rhombohedral BiK2CsF6 (R3, no. 146), at 1.5 GPa by DFT (PBEsol) → calculated bandgap 4.87 eV
tetragonal Ag2CuCa3 (P4/mmm, no. 123) by BLYP → E_form -0.37 eV/atom
BaSrSnGe (Amm2) by HSE12s → volume 34.4 Å³/atom
LaAg4Zn (Cmmm) by MACE-MPA-0 (machine-learned potential) → bulk elastic modulus 68 GPa
SnGeSiO6 (P312), -4.5% biaxial strain in the (0001) plane by rigid-ion Morse (force field) → volume 9.3 Å³/atom
rhombohedral NiSnO3 (nickel stannate) (R-3, no. 148), -0.75% strain applied along the [11-20] axis by DFT (r2SCAN) → calculated bandgap 1.79 eV
B2Al2NP3 (C2) by DFT-LDA (remark: doubtful: it includes the strain energy of another functional's geometry) → E_form -0.49 eV/atom
monoclinic CaGe4O9 (C2, no. 5), under biaxial strain of -0.5% in the (010) plane by hybrid DFT (HSE06) → calculated minimum vertical band gap 5.221 eV
orthorhombic ZrKF5 (Immm, no. 71), under biaxial strain of -1% in the (001) plane by DFT (PBEsol) → volume 19.9 Å³/atom [measured: unstrained ZrKF5 (P-1): volume 13.64 Å³/atom (293 K, diffraction)]
BaPd2Sb (R-3m) by DFT (r2SCAN) → volume 25.8 Å³/atom
monoclinic In2Sc2Se5S (Cm, no. 8) by r2SCAN0 → calculated minimum vertical band gap 2.388 eV
triclinic SnCdCuAgSeS3 (P1, no. 1), under biaxial strain of +3% in the (010) plane by DFT (r2SCAN) → volume 24.1 Å³/atom
trigonal HfSi4C5 (P3m1, no. 156) by SevenNet-0 (machine-learned potential) → volume 11.5 Å³/atom
tetragonal SrSO4 (strontium sulfate) (I41/amd, no. 141) by DFT (r2SCAN) → softest optical mode frequency at q = 0 (negative if unstable) 82.55 cm-1, lattice thermal conductivity (κxx + κyy + κzz)/3 at room temperature 6.501 W/m·K, κL (⊥ c, 300 K) 4.890 W/m·K, κL along the c axis at room temperature 9.724 W/m·K, lattice thermal conductivity (κxx + κyy + κzz)/3 at room temperature with one isotope per element 6.602 W/m·K [measured: SrSO4 (celestite, Pnma): thermal conductivity 1.88 W/(m K) (single crystal, 273 K, crystal orientation unknown)]
trigonal Zn2CdSrSi2 (P-3m1, no. 164) by DFT (PBEsol) → electronic DOS in a window of about ±0.2 eV centered on the Fermi energy 0.230 states/eV per atom, G_Hill 15.05 GPa, Young's modulus E in the Hill approximation 41.74 GPa, C11 136.4 GPa, C12 52.34 GPa, C13 39.15 GPa
orthorhombic Li2RbCsBr3Cl (Amm2, no. 38) by DFT (r2SCAN) → E_form -2.01 eV/atom
Sr2C3 (Pnnm) by DD-RSH-CAM+SOC → calculated bandgap 2.42 eV
CaMoS4 (I41/a) by PET-OMAD-S (machine-learned potential) → C44 16.39 GPa, polycrystalline Poisson's ratio ν (Hill average) 0.343, polycrystalline P-wave velocity 4.391 km/s, isotropic aggregate VS 2.147 km/s, θD^el 253.0 K
tetragonal InMo3 (P4/mmm, no. 123) by hybrid DFT (HSE06) → electronic DOS in a window of about ±0.2 eV centered on the Fermi energy 0.424 states/eV per atom, Fermi-surface average of vF 4.223 10⁵ m/s, G_Hill 89.04 GPa, Young's modulus E in the Hill approximation 228.7 GPa, C11 269.9 GPa, C12 148.8 GPa
Ru2FePd5 (I4/mmm) by DFT (PBEsol) (remark: not the ground state) → C13 188.3 GPa, C33 299.8 GPa, C44 130.9 GPa, largest on-site spin moment 3.283 μ_B, polycrystalline Poisson's ratio ν (Hill average) 0.312, polycrystalline P-wave velocity 5.552 km/s
tetragonal Zn2Ti3Si (P4/mmm, no. 123), with the lattice vectors of Ti3Zn2Ga by DFT (r2SCAN) → ρ × λ parallel to the c axis 28.39 10⁻¹⁶ Ω m²
cubic InCu4Sc (F-43m, no. 216), uniaxially strained by +2.4% along [001], zero transverse strain by BLYP → electronic DOS in a window of about ±0.2 eV centered on the Fermi energy 0.155 states/eV per atom, total energy per atom referenced to zero strain 3.620 meV/atom, stress along the uniaxial loading direction (positive for tension) 3.063 GPa
tetragonal scheelite BiVO4 (I41/a), -1% uniaxial strain along [001] by r2SCAN+D3(BJ) → total energy per atom referenced to zero strain 0.519 meV/atom, stress along the uniaxial loading direction (positive for tension) -1.330 GPa
tetragonal CdNi6Ti (P4/mmm, no. 123) by r2SCAN+rVV10 → volume 11.8 Å³/atom
monoclinic PbBaS2 (Pm, no. 6), with the lattice vectors of BaSnS2 by DFT (PBEsol) → calculated minimum vertical band gap 1.262 eV
tetragonal AgZn2Nb (P4/mmm, no. 123), with the lattice vectors of NbAu2Ag by DFT (PBEsol) → electron-phonon resistivity at 300 K 19.3 micro-ohm cm
hexagonal InAg2Au3 (P-6m2, no. 187) by hybrid DFT (HSE06) → softest optical mode frequency at q = 0 (negative if unstable) 32.92 cm-1
trigonal In4NPAs2 (P3m1, no. 156) by DFT (PBEsol) → volume 24.1 Å³/atom
InAl6P6As (R3m), on the lattice of GaAl6P6As by revPBE0 → softest optical mode frequency at q = 0 (negative if unstable) 43.57 cm-1
B2 cobalt aluminide (Pm-3m, no. 221), under biaxial strain of +2% in the (111) plane by HSE03 → softest optical mode frequency at q = 0 (negative if unstable) 306.4 cm-1
tetragonal RbK2PS4 (I-42m, no. 121) by DFT (r2SCAN) → hole conductivity effective mass (directional harmonic mean) 1.975 m_e
SrCa3Sb8 (Cm) by DFT (r2SCAN) → E_form -0.74 eV/atom